crystal & symmetry & system & method & remark & result & measured \\
\hline
CdZn$_{3}$O$_{4}$ & No. 8 & neutral O-site vacancy (VO) (site 8 of 8), simulation box of 32 atoms & HSE06+D4 & - & computed widest gap near the Fermi level 1.463 eV; computed gap between filled and empty levels 1.463 eV & CdZn3O4 (alloy, P63mc): band gap 2.46 eV (film, near-band-edge luminescence) \\
Hf$_{2}$TiS$_{6}$ & No. 12 & - & HSE06 & - & computed widest gap near the Fermi level 1.292 eV; computed gap between filled and empty levels 1.292 eV & - \\
SnSiGe2 & I-42d & neutral Ge-on-Sn antisite, under -3% of biaxial strain in the (001) plane, 32-atom cell & HSE06@PBE & - & computed widest gap near the Fermi level 0.640 eV; computed gap between filled and empty levels 0.640 eV & - \\
antifluorite Rb2Te & Fm-3m & neutral Rb vacancy, 24-atom cell & r2SCAN+rVV10 & - & computed widest gap near the Fermi level 2.253 eV; computed gap between filled and empty levels 0.000 eV & undoped Rb2Te (phase not stated): band gap 3.3 eV \\
InGaS$_{2}$ & No. 187 & - & HSE06@PBE & - & computed widest gap near the Fermi level 1.818 eV; computed gap between filled and empty levels 1.818 eV & - \\
Sb2SSeI2 & Pmn21 & neutral Sb-on-S antisite, 24-atom cell & LDA & doubtful: the moment doesn't fit the electron count, so bands are partly filled on this k-mesh & computed widest gap near the Fermi level 0.698 eV; computed gap between filled and empty levels 0.000 eV & - \\
In$_{3}$GaN$_{4}$ & No. 156 & neutral N-site vacancy (VN) (site 3 of 4), simulation box of 32 atoms & HSE06+D3(BJ) & - & computed widest gap near the Fermi level 1.220 eV; computed gap between filled and empty levels 0.000 eV; net spin moment of the cell 0.998 μB; largest spin moment on one atom 0.095 μB & - \\
BaCaGa4O8 & Imm2 & - & PBE0@PBE & - & computed widest gap near the Fermi level 5.666 eV; computed gap between filled and empty levels 5.666 eV & - \\
CeOs4P12 & Im-3 & - & mBJ & - & computed widest gap near the Fermi level 0.246 eV; computed gap between filled and empty levels 0.246 eV & optical gap 0.3 eV (filled skutterudite, optical) \\
Ga$_{3}$AlO$_{6}$ & No. 8 & N at the O position (NO) (site 3 of 6), 8.33% N-doped & HSE06@PBE & - & computed widest gap near the Fermi level 2.369 eV; computed gap between filled and empty levels 1.401 eV; net spin moment of the cell 1 μB; largest spin moment on one atom 0.226 μB & Al0.5Ga1.5O3 (alloy, monoclinic beta, C2/m): band gap 5.15 eV (film, XPS energy loss onset) \\
LiBO$_{2}$ & No. 14 & neutral O-site vacancy (VO) (4-fold site), simulation box of 32 atoms & HSE06@PBE & - & computed widest gap near the Fermi level 4.282 eV; computed gap between filled and empty levels 4.282 eV & undoped LiBO2 (P21/c): optical gap 7.56 eV (vacuum-UV transmission cutoff) \\
beta-GaS & - & (0001) biaxial strain, ε$_{∥}$ = +1% & PBE+D3(BJ) & - & computed widest gap near the Fermi level 1.362 eV; computed gap between filled and empty levels 1.362 eV & unstrained GaS (P63/mmc): band gap 2.4 eV (approximate) \\